Crystal, Space group, System, Theory, Remark, Result, lab value
cubic Ag2Sb, Fm-3m, -, HSEsol, -, calculated band gap 0.00 eV, -
orthorhombic ZrSc2Pt3Pd3In3, Imm2, -2% (100) biaxial strain, DFT (PBEsol), -, lowest optical phonon at the zone centre (negative if imaginary) -27.37 cm⁻¹, -
NiAs-type AuSn, -, -, DFT (PBEsol), without LO-TO splitting, highest zone-center phonon 163 cm-1, -
Cu2CdO4, I41/amd, -, PET-OMat-S (machine-learned potential), without LO-TO splitting, highest zone-center phonon 636 cm-1, -
Ga6Si5, R-3c, -, HSE06 hybrid DFT, -, electron effective mass 0.18 m_e, -
tetragonal Al4PAs2Sb, I-42m, -, PET-OMat-S (machine-learned potential), -, volume 24.3 Å³/atom, -
cubic VRhSb, F-43m, P = 5 GPa, HSE06 hybrid DFT, -, calculated band gap 0.00 eV, -
rhombohedral K3Cu3As2, R-3m, cell parameters taken from K3Cu3P2, B3LYP, -, calculated band gap 2.49 eV, -
rhombohedral Ir2TiAl4, R-3m, -, PET-OMAD-S (machine-learned potential), -, shear modulus (Hill average) 54.66 GPa; Young's modulus (Hill average) 147.4 GPa; elastic constant C11 267.1 GPa; elastic constant C12 147.8 GPa; elastic constant C13 87.74 GPa; elastic constant C33 277.0 GPa, -
tetragonal CaCuMnGe2, I-4m2, -, DFT (PBEsol), -, transverse speed of sound in a polycrystal 2.799 km/s; elastic Debye temperature 359.0 K, -
tetragonal Ga2AlP2As, I-4m2, P = 4 GPa, DFT (PBEsol), -, lowest optical phonon at the zone centre (negative if imaginary) 77.30 cm⁻¹; mean lattice thermal conductivity at 300 K 30.33 W/(m K); lattice thermal conductivity across the c axis at 300 K 33.15 W/(m K); mean lattice thermal conductivity at 300 K with a single isotope of each element 30.78 W/(m K), -
tetragonal HfPdCuSi2, I-4m2, -, vdW-DF-cx, -, bulk modulus 169 GPa, -
CuAl2-type Ta2Ni, I4/mcm, "+3% biaxial strain in the (001) plane, other dimensions held", HSE06 hybrid DFT, -, "density of states within about 0.2 eV of the Fermi level 0.710 states/eV per atom; energy relative to the unstrained cell 45.05 meV/atom; mean in-plane stress, positive in tension 14.55 GPa", -
monoclinic NaO2F2, C2/m, -, AM05, -, lowest optical phonon at the zone centre (negative if imaginary) 39.05 cm⁻¹, -
monoclinic PtTeBr2, P21/m, -, rVV10, -, volume 29.3 Å³/atom, -
rhombohedral Hg5Se2Te3, R3m, +0.75% axial strain in the [1-100] direction, r2SCAN meta-GGA, -, lowest optical phonon at the zone centre (negative if imaginary) 15.23 cm⁻¹, -
spinel CdIn2O4, Fd-3m, +1.2% (111) biaxial strain, MACE-MPA-0 (machine-learned potential), -, volume 14.7 Å³/atom, unstrained CdIn2O4 (Fd-3m): volume 13.75 Å³/atom (diffraction)
hexagonal In2Bi, P63/mmc, -, r²SCAN+SOC, -, formation energy 0.03 eV/atom, -
rhombohedral Zr2W3Al, R-3m, -, r2SCAN meta-GGA, -, density 11.62 g/cm³; mean distance to the nearest neighbour 2.808 Å; lattice constant a 5.279 Å; lattice constant c 13.52 Å; mean distance from the W site to its 12 nearest neighbours 2.911 Å, -
hexagonal Si2CGe, P63mc, -0.75% (0001) biaxial strain, HSE06 hybrid DFT, -, density of states within about 0.2 eV of the Fermi level 0.128 states/eV per atom, -
rhombohedral SrCaBr2, R-3m, -1.5% axial strain in the [1-100] direction, HSE06 hybrid DFT, -, volume 43.8 Å³/atom, -
orthorhombic InGa3As4, Pmm2, +0.5% (010) biaxial strain, GFN1-xTB (tight binding), without LO-TO splitting, highest zone-center phonon 243 cm-1, -
Cd3S2Se, Immm, -, DFT (PBEsol), without LO-TO splitting, highest zone-center phonon 237 cm-1, -
VIrCo, P63/mmc, -, HSE06 hybrid DFT, -, volume 12.1 Å³/atom, -